compound & space group & case & method & remark & result & lab value \\
\hline
thorium palladium silicide (ThPd2Si2) & I4/mmm & biaxially strained by +0.8% in the (001) plane & GGA-PBEsol & - & D(E) averaged from about 0.2 eV below to about 0.2 eV above EF 0.446 states/eV per atom; strain energy Es 1.487 meV/atom; mean biaxial stress (tension positive) 1.561 GPa & - \\
Na12Au2CuAgO8 & Amm2 & (001) plane strained biaxially by -3%, remaining dimensions unchanged & PET-OMat-S (machine-learned potential) & - & strain energy Es 11.09 meV/atom; mean biaxial stress (tension positive) -3.476 GPa & - \\
Bi5SbAs6 & Cm & - & GGA-PBE & - & volume 29.5 A^3/atom & - \\
HgZn3S2Te2 & P3m1 & -1% biaxial strain in the (0001) plane & GGA-PBEsol & - & strain along the (0001) plane normal 0.642 % & - \\
CsCl-type LaCd & - & - & r²SCAN+rVV10 & - & volume 29.9 A^3/atom & volume 29.66 Å³/atom (diffraction) \\
Mn-Co-Pd compound MnCoPd6 & P4/mmm & - & r²SCAN & - & magnetic moment 1.03 μB per atom & - \\
cadmium zinc sulfide (CdZnS2) & P3m1 & biaxially strained by +1.5% in the (11-20) plane & GGA-PBEsol & - & cell length a 3.968 Å; c-axis length 26.52 Å; volumetric mass density 4.511 g/cm3; nearest-neighbor distance averaged over all atoms 2.394 Å; smallest first-neighbour distance of zinc 2.331 Å; largest Zn–ligand distance in the first coordination shell 2.405 Å & - \\
GeTe & Pnma & - & PET-OMat-S (machine-learned potential) & doubtful: it includes the strain energy of another functional's geometry & E_f -0.08 eV/atom & GeTe (R3m): formation enthalpy -33.4 kJ/mol (298 K) \\
cadmium mercury sulfide (CdHgS2) & Cm & - & GGA-PBEsol & - & volumetric mass density 6.255 g/cm3; nearest-neighbor distance averaged over all atoms 2.529 Å; cell length a 21.47 Å; lattice parameter b 4.142 Å; c-axis length 7.164 Å; ∠(a, c) of the conventional cell 109.4 degrees & - \\
Mo3Si5C8 & P3m1 & (10-10) plane strained biaxially by +2%, remaining dimensions unchanged & r²SCAN & - & nearest-neighbor distance averaged over all atoms 1.937 Å; smallest first-neighbour distance of carbon 1.887 Å; largest C–ligand distance in the first coordination shell 2.173 Å & - \\
ZrSn3S8 & R-3m & -3% uniaxial strain along [0001] & GGA-PBEsol & - & electron effective mass m* 0.28 m_0 & - \\
V6GaSn & Pm-3 & spins alternating (111) planes & GGA-PBEsol & - & volume 14.0 A^3/atom & - \\
calcium iron tantalum oxide (Ca2FeTaO6) & P4/mmm & - & SevenNet-0 (machine-learned potential) & - & volume 12.6 A^3/atom & - \\
hcp Mn & - & - & GGA-PBEsol & doubtful & density of states at the Fermi level 1.235 states/eV per atom; mean magnitude of the group velocity on the Fermi surface 3.043 10⁵ m/s & - \\
yttrium scandium aluminum nitride (Y3Sc2AlN6) & P3m1 & biaxially strained by -2% in the (0001) plane & GGA-PBE & - & cell length a 3.235 Å; c-axis length 16.19 Å; volumetric mass density 5.293 g/cm3; nearest-neighbor distance averaged over all atoms 2.281 Å; smallest first-neighbour distance of yttrium 2.366 Å; largest Y–ligand distance in the first coordination shell 2.377 Å & - \\
titanium bismuth aluminum oxide (TiBiAl2O6) & R3 & - & GGA-PBEsol & - & volume 10.3 A^3/atom & - \\
orthorhombic ZnSb & - & under uniaxial strain of -2% in the [100] direction & r²SCAN+rVV10 & - & strain energy Es 2.670 meV/atom; uniaxial stress σ (positive in tension) -1.791 GPa & - \\
thortveitite-type Zn2V2O7 & - & at a pressure of 12 GPa & HSE06 & - & computed Eg 3.28 eV & - \\
titanium platinum silicide (TiPt7Si8) & Pm & - & SCAN & - & D(E) averaged from about 0.4 eV below to about 0.4 eV above EF 0.347 states/eV per atom & - \\
Ba2SnRuO6 & P4/mmm & - & r²SCAN & - & D(E) averaged from about 0.2 eV below to about 0.2 eV above EF 0.220 states/eV per atom; spin polarization around the Fermi energy -78.80 % & - \\
TaPt4S10 & C2/m & -3% biaxial strain in the (100) plane & PBE+D3(BJ) & - & largest S–ligand distance in the first coordination shell 2.476 Å; strain along the (100) plane normal 2.984 % & - \\
Cu-Co-Ni compound Cu2Co3Ni3 & R-3m & at a pressure of 20 GPa & GGA-PBE & - & cell length a 3.879 Å; c-axis length 18.93 Å; volumetric mass density 9.694 g/cm3; nearest-neighbor distance averaged over all atoms 2.362 Å; smallest first-neighbour distance of nickel 2.355 Å; largest Ni–ligand distance in the first coordination shell 2.378 Å & - \\
terbium lanthanum telluride (TbLaTe6) & - & nanosheet, biaxial in-plane strain ε = +0.8% & r²SCAN & - & magnetic moment 0.75 μB per atom & - \\
CoTiO3 & R-3 & +3% biaxial strain in the (10-10) plane, other dimensions held & GGA-PBE & - & magnetic moment 0.60 μB per atom & - \\